Calculated properties

[PET-OMAD-S (machine-learned potential)] NaBeSb in P-6m2: mean atomic volume = 23.0 A^3/atom [experimental value: NaBeSb (P63/mmc): volume = 23.10 Å³/atom (diffraction)]
[r2SCAN+rVV10] face-centered cubic ruthenium metal: mean atomic volume = 13.5 A^3/atom [experimental value: Ru (P63/mmc): volume = 13.57 Å³/atom (diffraction)]
[r2SCAN meta-GGA] Hf4Nb4Ni3Pd in I4mm: mean atomic volume = 17.1 A^3/atom
[rVV10] MoN2F4 in P-1, +1.6% axial strain in the [100] direction: mean atomic volume = 16.2 A^3/atom
[DFT (PBEsol)] alpha-WSnO4, (001) in-plane biaxial strain of +1%: mean atomic volume = 13.8 A^3/atom [experimental value: unstrained WSnO4 (Pnna): volume = 13.65 Å³/atom (diffraction)]
[r2SCAN+D3(BJ)-ATM] Ba2V3O9 in P21, +1.5% uniaxial strain along [001]: mean atomic volume = 14.8 A^3/atom [experimental value: unstrained Ba2V3O9 (P21): volume = 14.70 Å³/atom (diffraction)]
[PET-MAD-S 1.6 (machine-learned potential)] Ga3AlAsSb2P in Pm: mean atomic volume = 25.0 A^3/atom
[DFT-LDA] zinc-blende BeSe in F-43m, -1.6% biaxial strain in the (110) plane: mean atomic volume = 16.1 A^3/atom
[r2SCAN+rVV10] Al2Se3 in Cc, +1% biaxial strain in the (001) plane: mean atomic volume = 25.2 A^3/atom [experimental value: unstrained Al2Se3 (Cc): volume = 24.63 Å³/atom (diffraction)]
[OFR2] SrCaNi2Si2 in P4mm: mean atomic volume = 19.5 A^3/atom
[optB88-vdW] K2MgC2O6 in R-3m: mean atomic volume = 12.1 A^3/atom
[SOGGA] Ni6In2N in Fm-3m: mean atomic volume = 11.6 A^3/atom